DFT results

* BaSrZnF$_{6}$ in Imm2: DFT (r2SCAN) (remark: without LO-TO splitting) highest phonon wavenumber at q = 0 (without LO–TO splitting) 392 1/cm
* MgZn$_{2}$S$_{3}$ in Imm2: DFT (PBEsol) (remark: without LO-TO splitting) highest phonon wavenumber at q = 0 (without LO–TO splitting) 360 1/cm
* ordered Cd$_{0.2}$Mg$_{0.8}$O in I-4m2, +2.25% shear, axes [001] and [100]: DFT (PBEsol) (remark: without LO-TO splitting) highest phonon wavenumber at q = 0 (without LO–TO splitting) 634 1/cm
* ordered Si$_{0.125}$Ge$_{0.875}$ in P-4m2, -3% uniaxial deformation along [110], cell otherwise fixed: DFT (LDA) (remark: without LO-TO splitting) highest phonon wavenumber at q = 0 (without LO–TO splitting) 403 1/cm
* BaSrMgAs$_{2}$ in Cmc2$_{1}$, under an applied pressure of 1.5 GPa: DFT (r2SCAN) (remark: without LO-TO splitting) highest phonon wavenumber at q = 0 (without LO–TO splitting) 281 1/cm
* ZnTe in P6$_{4}$22, +2.25% uniaxial deformation along [0001], cell otherwise fixed: WC (remark: without LO-TO splitting) highest phonon wavenumber at q = 0 (without LO–TO splitting) 189 1/cm; vs experiment: unstrained ZnTe (zinc blende, F-43m): highest zone-centre phonon 177 cm⁻¹ (single crystal, 300 K, off-resonance Raman)
* AuIn2 in Fm-3m, +1.6% uniaxial strain along [111], other dimensions held: DFT (r2SCAN) (remark: without LO-TO splitting) highest phonon wavenumber at q = 0 (without LO–TO splitting) 114 1/cm
* Pb$_{2}$TeBr$_{2}$ in R-3m: rVV10 (remark: without LO-TO splitting) highest phonon wavenumber at q = 0 (without LO–TO splitting) 128 1/cm
* ordered GaSb$_{0.75}$P$_{0.25}$ in P-43m: CHGNet 0.3.0 (machine-learned potential) (remark: without LO-TO splitting) highest phonon wavenumber at q = 0 (without LO–TO splitting) 211 1/cm
* ordered Mg$_{0.25}$Cd$_{0.75}$S$_{0.25}$Te$_{0.75}$ in Amm2: DFT (r2SCAN) (remark: without LO-TO splitting) highest phonon wavenumber at q = 0 (without LO–TO splitting) 274 1/cm
* Ag$_{2}$NaInI$_{4}$ in P2/m, keeping the K$_{2}$NaInI$_{4}$ lattice: DFT (PBEsol) (remark: without LO-TO splitting) highest phonon wavenumber at q = 0 (without LO–TO splitting) 113 1/cm
* ordered LiMg$_{0.5}$Zn$_{0.5}$Bi in P-4m2: BEEF-vdW (remark: without LO-TO splitting) highest phonon wavenumber at q = 0 (without LO–TO splitting) 234 1/cm
* MgHg4STe4 in I-4m2, at 4.5 GPa: DFT (PBEsol) (remark: without LO-TO splitting) highest phonon wavenumber at q = 0 (without LO–TO splitting) 296 1/cm
* Ta3Ti5 in P4/mmm: DFT (PBEsol) (remark: doubtful: it relaxed to a cell whose proportions differ from the given one's by over 8%; without LO-TO splitting) highest phonon wavenumber at q = 0 (without LO–TO splitting) 226 1/cm
* LT-TiPtGe, biaxially strained by -3% in the (110) plane: DFT (r2SCAN) (remark: without LO-TO splitting) highest phonon wavenumber at q = 0 (without LO–TO splitting) 275 1/cm
* ordered Mg$_{3}$In$_{0.5}$Al$_{0.5}$ in P4/mmm: PET-MAD-S 1.6 (machine-learned potential) (remark: without LO-TO splitting) highest phonon wavenumber at q = 0 (without LO–TO splitting) 264 1/cm
* tetragonal AgInCl4 in I-4, no. 82, at 6 GPa: PET-MAD-S 1.6+D3(BJ) (machine-learned potential) (remark: without LO-TO splitting) highest phonon wavenumber at q = 0 (without LO–TO splitting) 346 1/cm
* Pt4AgTiCu4 in Pmmm, -4.5% biaxial strain in the (100) plane, other dimensions held: CHGNet 0.3.0 (machine-learned potential) (remark: without LO-TO splitting) highest phonon wavenumber at q = 0 (without LO–TO splitting) 245 1/cm
* Ag5Al in P4/mmm, +0.75% uniaxial strain along [100]: hybrid DFT (HSE06) (remark: without LO-TO splitting) highest phonon wavenumber at q = 0 (without LO–TO splitting) 228 1/cm
* LaCo$_{2}$Al$_{2}$B in P4/mmm: hybrid DFT (HSE06) (remark: without LO-TO splitting) highest phonon wavenumber at q = 0 (without LO–TO splitting) 527 1/cm
* La3SnO in Pm-3m: AM05 (remark: without LO-TO splitting) highest phonon wavenumber at q = 0 (without LO–TO splitting) 360 1/cm
* LiAg$_{3}$ in Pm-3m, keeping the PtAg$_{3}$ lattice: rev-vdW-DF2 (remark: without LO-TO splitting) highest phonon wavenumber at q = 0 (without LO–TO splitting) 295 1/cm
* Al$_{2}$Se$_{2}$S in Cm, keeping the Ga$_{2}$Se$_{2}$S lattice: MACE-MPA-0+D3(BJ) (machine-learned potential) (remark: without LO-TO splitting) highest phonon wavenumber at q = 0 (without LO–TO splitting) 427 1/cm
* TaNbGe in Fmmm, +2% uniaxial strain along [001]: DFT (r2SCAN) (remark: without LO-TO splitting) highest phonon wavenumber at q = 0 (without LO–TO splitting) 298 1/cm
* AgCuSb in F-43m, biaxially strained by -1.5% in the (001) plane: hybrid DFT (HSE06) (remark: without LO-TO splitting) highest phonon wavenumber at q = 0 (without LO–TO splitting) 178 1/cm
* Hg2BC2 in I4/mmm: hybrid DFT (HSE06) (remark: without LO-TO splitting) highest phonon wavenumber at q = 0 (without LO–TO splitting) 1442 1/cm
* LiInGeF$_{6}$ in P312: PET-MAD-S 1.6 (machine-learned potential) (remark: without LO-TO splitting) highest phonon wavenumber at q = 0 (without LO–TO splitting) 584 1/cm
* CaMgAgY in F-43m, +3.6% [110] uniaxial strain: DFT (r2SCAN) (remark: without LO-TO splitting) highest phonon wavenumber at q = 0 (without LO–TO splitting) 232 1/cm
* InAlP2 in P-4m2, +3% biaxial strain in the (001) plane: DFT (r2SCAN) (remark: without LO-TO splitting) highest phonon wavenumber at q = 0 (without LO–TO splitting) 395 1/cm
* TaRuFe$_{4}$ in F-43m: DFT (PBEsol) (remark: without LO-TO splitting) highest phonon wavenumber at q = 0 (without LO–TO splitting) 398 1/cm
* Na2CaHfTe4 in P2/m, -0.8% biaxial strain in the (001) plane: DFT (r2SCAN) (remark: without LO-TO splitting) highest phonon wavenumber at q = 0 (without LO–TO splitting) 212 1/cm
* TiRhZn in C2/c: DFT (r2SCAN) (remark: without LO-TO splitting) highest phonon wavenumber at q = 0 (without LO–TO splitting) 286 1/cm